Calculated properties

We ran r2SCAN meta-GGA on TaNbMo2 [P4/mmm] and found that its computed band gap E_g is 0.00 eV. We ran r2SCAN meta-GGA on Ag2ZnPbTe4 [I-42m] (at a pressure of 2 GPa) and found that its V/N is 31.6 Å³/atom. When CdHg3TeSe3 [Cm] is calculated with r2SCAN meta-GGA, the minimum optical phonon frequency ω_min at the Γ point (imaginary modes negative) is 17.30 cm⁻¹. When YScAl2N4 [R3m] is calculated with SevenNet-0 (machine-learned potential), the compression modulus is 235 GPa. When Cd2GeSe4 [I-4] is calculated with DFT (PBEsol), the average electron effective mass is 0.10 m_e. We ran AM05 on Pb5S2Se3 [I4/mmm] (+3% (001) biaxial strain) and found that its V/N is 29.0 Å³/atom. Experimentally, CrSiTe3 (R-3) has an ordered moment of 2.86 μB (layered rhombohedral, single crystal, for Cr, 2 K, dc magnetization). When CrSiTe3 [R-3] is calculated with MS1, the largest local magnetic moment (spin contribution) is 3.129 μ_B. We ran BEEF-vdW on SrRhSn [P4/nmm] and found that its E_form is -0.61 eV/atom. We ran DFT (PBEsol) on Mg2Sc2Pt3 [R-3m] and found that its computed band gap E_g is 0.00 eV. When ScAgGa [P-6m2] is calculated with vdW-DF3-opt1, the electronic DOS in a window of about ±0.2 eV centered on the Fermi energy is 0.720 states/eV per atom and the avg. Fermi velocity v_F is 4.234 10⁵ m/s. When Hf2TiSe6 [C2/m] is calculated with rVV10, the compression modulus is 34 GPa. We ran DFT (PBEsol) on SrAu2GeS2Se2 [C2] (at the lattice parameters of SrAg2GeS2Se2) and found that its electronic DOS in a window of about ±0.2 eV centered on the Fermi energy is 0.071 states/eV per atom.